First-principles data

At the PBE+D3 level, ZnCdSi2O6 (Cm) (-0.75% biaxial strain in the (010) plane) (remark: doubtful) shows a m$_h$* (harmonic average over directions) of 0.879 m₀. According to PBEsol, TiMo$_3$Al$_2$C$_2$ (P3m1) (under uniaxial strain of -1% in the [0001] direction) has a volume per atom of 13.0 Å³/atom. According to PBE+D3(BJ), PdPbBi (I4mm) (biaxially strained by +1.5% in the (001) plane) has a relative change in the (001) interplanar spacing of -1.458 %. According to MACE-MPA-0 (machine-learned potential), LuNi$_4$Sn (F$\bar{4}$3m) (biaxially strained by -0.5% in the (001) plane) has an energy relative to the unstrained structure of 0.276 meV atom⁻¹ and a half-trace of the in-plane stress tensor (compression negative) of -0.622 GPa. According to r2SCAN, FePt$_2$Ni (P4/mmm) has a density of states N(E) averaged over approximately E$_F$ ± 0.2 eV of 0.556 states/eV per atom, a spin polarisation of the electronic states near the Fermi level of -50.84 % and a largest local spin magnetic moment μ$_{spin}$ of 3.451 μB. According to rev-vdW-DF2, YGe2SbTe5 (P3m1) (+1.5% biaxial strain in the (0001) plane) has an energy relative to the unstrained structure of 3.098 meV atom⁻¹ and a half-trace of the in-plane stress tensor (compression negative) of 1.091 GPa. According to SevenNet-l3i5 (machine-learned potential), SnGeSeTe (Amm2) (-1.5% biaxial strain in the (001) plane) has a volume per atom of 27.7 Å³/atom. At the PBEsol0 level, spinel Ni$_2$GeO$_4$ (biaxially strained by +0.75% in the (001) plane) shows a computed bandgap of 4.33 eV. At the SevenNet-0 (machine-learned potential) level, SD-Li$_2$PNO$_2$ (biaxially strained by +2% in the (010) plane) shows a volume per atom of 10.2 Å³/atom. According to PBEsol, CoNiF$_4$ (P2$_1$/c) has a magnetic moment per atom of 0.00 μB/atom. At the mBJ level, SnGeS4 (I-4) (+2.4% uniaxial strain along [100], other dimensions held) shows a computed bandgap of 2.99 eV. According to PET-OMat-S (machine-learned potential), rock-salt CdO (under uniaxial strain of -0.8% in the [110] direction) (remark: without LO-TO splitting) has a highest-frequency Γ mode without LO–TO splitting of 241 cm⁻¹. Experiment gives unstrained CdO (rocksalt, Fm-3m) a highest zone-centre phonon of 262 cm⁻¹ (infrared measurements). According to PET-OMAD-S (machine-learned potential), Ge$_7$C (Pmn2$_1$) has an E$_{form}$ of 0.30 eV per atom. According to r2SCAN, TaNbAsP (Pc) (+1.6% biaxial strain in the (010) plane) (remark: doubtful: the gap is so narrow that the bands may be crossed or inverted) has a computed E$_g$^dir of 0.186 eV. According to PBE, HfSiO$_4$ (P2$_1$/m) (cell parameters taken from HfTiO$_4$) has a m$_h$* (harmonic average over directions) of 2.057 m₀. At the TPSS level, Sr$_2$ZrTiO$_6$ (P4/mmm) shows a volume per atom of 13.3 Å³/atom. According to PBE, ZrReFe (Amm2) has a volume per atom of 16.1 Å³/atom. According to PET-MAD-S 1.6 (machine-learned potential), tetragonal Pb2HfNbO6 (P4/mmm) (-1.5% biaxial strain in the (001) plane) has an energy relative to the unstrained structure of 7.426 meV atom⁻¹ and a half-trace of the in-plane stress tensor (compression negative) of -5.977 GPa. According to PBEsol, BaTiO$_3$ (C222$_1$) (biaxially strained by +2.4% in the (001) plane, cell otherwise fixed) has a m$_h$* (harmonic average over directions) of 1.766 m₀ and a half-trace of the in-plane stress tensor (compression negative) of 6.440 GPa. According to r2SCAN+D3(BJ), W$_2$Sn$_2$S$_5$Te$_3$ (P3m1) has an E$_{form}$ of -0.31 eV per atom. At the r2SCAN level, WMoO$_6$ (Imma) (biaxially strained by -1.5% in the (001) plane) shows a distance from tungsten to the furthest atom in its first coordination sphere of 1.883 Å and a relative change in the (001) interplanar spacing of 1.996 %. According to PBE, SrCaNb$_2$O$_6$ (P4/mmm) (remark: doubtful: it includes the strain energy of another functional's geometry) has an E$_{form}$ of -2.78 eV per atom. At the r2SCAN+D3(BJ)-ATM level, HfZrO4 (Pmmn) shows a polycrystalline shear modulus in the Voigt-Reuss-Hill approximation of 69.66 GPa, a Young's modulus E in the Hill approximation of 187.3 GPa, an isotropic Poisson ratio (VRH) of 0.344, a longitudinal acoustic velocity (polycrystalline average) of 5.943 km/s and an aggregate shear-wave velocity V$_S$ of 2.897 km/s. At the PBE level, MnMoB2 (I-4m2) shows a density of states N(E) averaged over approximately E$_F$ ± 0.2 eV of 0.328 states/eV per atom, a spin polarisation of the electronic states near the Fermi level of -29.70 % and a largest local spin magnetic moment μ$_{spin}$ of 1.925 μB.